Computed values

## AlSiTe3 [P-31m]
ensemble Monte Carlo (on r2SCAN's valleys corrected by HSE06) results
remark: with couplings borrowed from higher states
electron velocity roll-off from the peak field Ep to 2E_p: 11 %
maximum of the electron velocity–field curve: 0.66 10⁷ cm/s
field required for 90% of maximum electron velocity: 65 kV/cm
Monte Carlo electron mobility along the field: 140 cm²/(V s)
mean electron energy ⟨E⟩ (F = 100 kV/cm): 0.129 eV
transient electron drift velocity averaged over the initial 50 nm at 100 kV/cm: 0.72 10⁷ cm/s

## Ti3AlC [P4/mbm]
r2SCAN results
bulk modulus B0: 161 GPa
observed: Ti3AlC (Pm-3m): bulk modulus = 140.4 GPa (powder)